First-principles data

copper gallium aluminum telluride (CuGa4AlTe8) (P-42m, #111) | r²SCAN+rVV10 shifted to the HSE06 gap | zero-frequency electronic refractive index 3.11 | optical dielectric constant 9.67 | refractive index n (λ = 589 nm) 3.44 | static electronic birefringence 0.097 | birefringence Δn at 589 nm 0.532 | photon energy hν at the 1 per micron onset of direct absorption 1.18 eV
sodium rhodium plutonium sulfide (Na3RhPu3S8) (R-3m, #166) | r²SCAN | shortest Rh–S bond length 2.46 Å | shortest Pu–S bond length 2.75 Å | shortest Na–S bond length 2.87 Å
strontium calcium manganese oxide (SrCaMnO4) (I4mm, #107) | r²SCAN+U | band gap pressure coefficient 31.4 meV/GPa | calculated derivative of the band gap with respect to ln V -4.60 eV | calculated direct band gap deformation potential ∂Eg,dir/∂ln V -4.60 eV | d ln M/d ln V 0.40 | bulk modulus of elasticity 146 GPa
PdSbF6 (Fm-3m) | HSE06 | calculated Eg^dir 0.08 eV
barium indium tin phosphide (Ba2In2Sn2P) (C2/m, #12) | r²SCAN | single-crystal elastic constant C44 18.1 GPa | single-crystal elastic constant C55 18.6 GPa | single-crystal elastic constant C66 7.7 GPa | single-crystal elastic constant C15 18.0 GPa | single-crystal elastic constant C25 -2.5 GPa | single-crystal elastic constant C35 0.1 GPa
titanium palladium phosphide (TiPd5P) (P4/mmm, #123) | r²SCAN | average QTAIM charge of Ti 1.59 e | average QTAIM charge of Pd -0.31 e | average QTAIM charge of P -0.02 e
nickel fluoride (NiF2) (Pbcn, #60) | r²SCAN+U | ratio of bulk to shear moduli (K/G) 2.53 | longitudinal wave velocity 6.08 km/s | S-wave velocity VS 3.09 km/s | average acoustic velocity 3.47 km/s | Debye characteristic temperature 465 K | minimum lattice thermal conductivity κ_min 1.4 W/(m K); vs measured: NiF2 (P42/mnm): Debye temperature 459 K (single crystal, from elastic constants); NiF2 (rutile, P42/mnm): longitudinal speed of sound 6.147 km/s (300 K, isotropic Hill average from single-crystal elastic constants, ultrasonic pulse), transverse speed of sound 3.088 km/s (300 K, isotropic Hill average from single-crystal elastic constants, ultrasonic pulse)
Cu-Ag-Zn compound CuAgZn2 (P4/mmm, #123) | r²SCAN | CIE 1976 lightness 84 | a* (CIELAB colour) 16 | CIELAB b* 12 | C* (CIELAB color) 20
LaGaC (C2/m) | r²SCAN | product of resistivity and electron mean free path along the least favourable axis 51.3 ×10⁻¹⁶ Ω m²
Ca5Pt2In (I4/mcm) | r²SCAN | Vzz(In) 1.85 ×10²¹ V/m² | indium electric field gradient (EFG) asymmetry parameter 0.00 | In quadrupolar coupling constant CQ (absolute value) 34.6 MHz | position of the highest-frequency peak in the indium NQR spectrum 5.77 MHz
LiBa2Ag3Sb4 (P-4m2) | r²SCAN+rVV10 | N(EF) including spin-orbit coupling 0.31 per eV per atom
technetium phosphide (Tc3P) (I-42m, #121) | r²SCAN | CIE 1976 lightness 84 | a* (CIELAB colour) 0.00 | CIELAB b* 1 | C* (CIELAB color) 1